Task: estimate the MACE-MPA-0 (machine-learned potential) result for Li2Cd2NP (space group No. 160).
Answer: cell volume per atom 16.0 Å³/atom

Q: What does PET-OMat-S (machine-learned potential) give for CaHfNi10 (space group P6/mmm)?
A: The polycrystalline shear modulus in the Voigt-Reuss-Hill approximation is 75.46 GPa, the Young's modulus (Voigt–Reuss–Hill average) is 195.0 GPa, the elastic tensor component C11 is 251.2 GPa, the elastic tensor component C12 is 111.0 GPa, the elastic tensor component C13 is 95.68 GPa and the elastic tensor component C33 is 304.0 GPa.

Q: What does SevenNet-0 (machine-learned potential) give for MgO (space group Fm-3m)?
A: The cell volume per atom is 9.6 Å³/atom.
In the lab, it shows a volume of 9.34 Å³/atom (300 K, diffraction).

Task: estimate the PW91 result for CoZnO3 (space group No. 148) (uniaxial strain ∥ [0001]: +1%, transverse dimensions constant).
Answer: largest local spin magnetic moment μ_spin 0.660 μ_B